DFT results

crystal  symmetry  system  lab value  functional  remark  net magnetic moment μ [μB/atom]
PdNi2 intermetallic  P-3m1, trigonal  (11-20) surface plane, thickness t = 5.3 Å  -  vdW-DF-cx  -  0.60
Ni  Fm-3m  -  saturation moment per atom = 0.61 μB (fcc)  PBEsol  -  0.61
NiP2O6  P-31m, trigonal  -  -  PBEsol  not the ground state  0.22
α-CuV2O6  P-1  (100) surface, 13.3 Å film  -  vdW-DF-C09  doubtful  0.04
VSn2S2Se4  C2/m  -  -  PBE+D3(BJ)  -  0.12
cubic CoSe2  Pa-3  (001) surface, 5.8 Å film  -  r2SCAN  -  0.33
CrCTe  Pmn21  -  -  AM05  -  0.72
GeCr2SiTe6  R3, rhombohedral  sheet, thickness of 3 layers  -  PBE+D3(BJ)  -  0.60
V2TaNbO8 (vanadium tantalum niobium oxide)  C222, orthorhombic  -  -  r2SCAN  -  0.33
MnZnS2 (manganese zinc sulfide)  -  (110) film, slab thickness ca. 7 Å, Miller indices {100} in the underlying cubic lattice, Mg substitution at the outermost Mn positions  -  r2SCAN  -  0.41
MnBi2Te4 (manganese bismuth telluride)  R-3m, rhombohedral  -  -  TPSS  -  0.71
HfTiVN3 (hafnium titanium vanadium nitride)  Imm2, orthorhombic  (010) surface plane, thickness t = 8.7 Å  -  PBE  doubtful  0.11
Fe2RuCo3Ni6  Cm  -  -  PBEsol  -  0.99
CrNbSe4  Pmn21  sheet, 1 layer  -  HSE06  -  0.48
CoCu2  P-3m1  -  -  WC  -  0.52
Fe4Re4Hf2CdMg  P1, triclinic  -  -  AM05  -  0.36
FeCo2Ni intermetallic  I-4m2, tetragonal  (100) surface plane, thickness t = 7.0 Å  -  WC  -  1.73
ReAg2Cl6 (rhenium silver chloride)  R-3, rhombohedral  sheet, thickness of 2 layers  -  rev-vdW-DF2  -  0.33
1T-CrTe2  -  -  saturation moment per atom = 0.7 μB (magnetisation)  r2SCAN+rVV10  -  0.86
hcp Co  P63/mmc  -  saturation moment per atom = 1.7 μB (0 K)  PBEsol  -  1.60
CsTiBr3 (cesium titanium bromide)  P63/mmc, hexagonal  -  -  LDA  -  0.26
CoNi2Cu intermetallic  P4mm, tetragonal  -  -  LDA  -  0.66
ZnCo3Br8  -  sheet  -  PBEsol  -  0.75
FeCoNi intermetallic  P3m1, trigonal  (11-20) surface plane, thickness t = 4.9 Å  -  PBEsol  -  1.72